Simulation summary

Br3Cs2IRb2 [Cmmm]; r2SCAN; conduction-band effective mass 0.38 m_e
CaIn2OS3 [Cm]; PBEsol (remark: without LO-TO splitting); highest-frequency Γ mode without LO–TO splitting 457 cm⁻¹
Al2Ru5 [R-3m], on the lattice of Fe5Al2; PBEsol; lowest Γ-point phonon frequency excluding acoustic modes (imaginary reported as negative) 104.5 cm⁻¹
WZ InP, +4.5% shear strain between [11-20] and [0001]; Vashishta (force field); total energy per atom referenced to zero strain 4.403 meV per atom; tangential stress 1.120 GPa
PtSeSO8 [Cm], -0.8% biaxial strain in the (010) plane; HISS; calculated bandgap 4.64 eV
Ca3O6W [C2/m], +1.5% uniaxial strain along [100]; N12-SX; calculated bandgap 4.78 eV; vs measured: unstrained Ca3O6W (P21/c): band gap = 3.6 eV (powder, diffuse reflectance)
HfSe2Te2Zr [P-3m1], +1% biaxial strain in the (0001) plane; r2SCAN+D3(BJ); unit-cell edge length a 3.883 Å; unit-cell edge length c 13.01 Å; density 6.673 g cm⁻³; mean nearest-neighbour (NN) spacing 2.792 Å; shortest center-to-vertex distance in the Hf coordination polyhedron 2.698 Å; maximum first-shell Hf–neighbour separation r_max 2.698 Å
HgSeSnTe [Cm]; r2SCAN; conduction-band effective mass 0.36 m_e
L12 Ni3Sn, +1.6% uniaxial strain along [001]; HISS; calculated bandgap 0.00 eV; vs measured: unstrained Ni3Sn (P63/mmc): band gap = 0 eV (a metal, no gap)
InTeZr [P4/nmm]; PBEsol; unscreened plasma energy averaged over polarisation directions 2.485 eV; ħω_p,ab 2.979 eV; ħω_p,c 0.880 eV; ρ0λ averaged over transport directions 35.33 10⁻¹⁶ Ω m²; ab-plane ρ × λ 25.63 10⁻¹⁶ Ω m²; ρλ figure of merit for c-axis transport 145.2 10⁻¹⁶ Ω m²
Mg2GeSiP4 [I-4]; PBEsol; calculated bandgap 1.29 eV
Cu3Mo3Pt2 [P-4m2]; WC; density of states N(E) averaged over approximately EF ± 0.2 eV 0.634 states/eV per atom
chalcopyrite CuGaSe2; r2SCAN; C44 43.92 GPa; Poisson's ratio from the Hill-averaged bulk and shear moduli 0.299; longitudinal wave velocity of the polycrystalline aggregate 4.517 km s⁻¹; transverse sound velocity vt of the polycrystalline aggregate 2.419 km s⁻¹; θD^el 287.8 K; vs measured: Debye temperature = 275 K (chalcopyrite)
La2CdSi [Pmmm]; PBEsol; lowest Γ-point phonon frequency excluding acoustic modes (imaginary reported as negative) 70.60 cm⁻¹
CuLaO2 [P63/mmc]; HSE06; calculated bandgap 3.89 eV
CsS3Si [P-1], +0.75% uniaxial strain along [100]; PBEsol; lowest Γ-point phonon frequency excluding acoustic modes (imaginary reported as negative) 50.91 cm⁻¹; average ε∞ 4.774; n∞ (orientational average) 2.185